Simulation summary

formula  space group  case  functional  remark  result  expt.
Cu3PSe4  P-43m  -  TPSS  -  calculated bandgap 0.00 eV  Cu3PSe4 (Pmn21): band gap = 1.35 eV (optical band gap)
Zn4CdS2Se3  R3m  -  DFT (r2SCAN)  without LO-TO splitting  ω_max(Γ) 333 cm^-1  -
Ni3CrS4  P-43m  -  DFT (PBEsol)  -  density of states within about 0.2 eV of the Fermi energy 1.097 states/eV per atom  -
LaBaTe2  R-3m  +2% biaxial strain in the (0001) plane, other dimensions held  SOGGA  -  density of states within about 0.2 eV of the Fermi energy 0.502 states/eV per atom; ⟨vF⟩ 5.321 10⁵ m/s; strain energy Es 8.425 meV per atom; average in-plane stress (tensile positive) 1.820 GPa  -
Fe2BiSbO8  Immm  -  TASK  -  net magnetic moment μ 0.00 Bohr magnetons per atom  -
Mo2TaN3  Amm2  -  DFT (PBEsol)  -  incompressibility 369 GPa  -
AgLaOSe  P4/nmm  -  DFT (r2SCAN)  -  ε(0) 21.8  -
Ag2La2SbP  P-6m2  -  AM05  -  ΔEf -0.76 eV atom⁻¹  -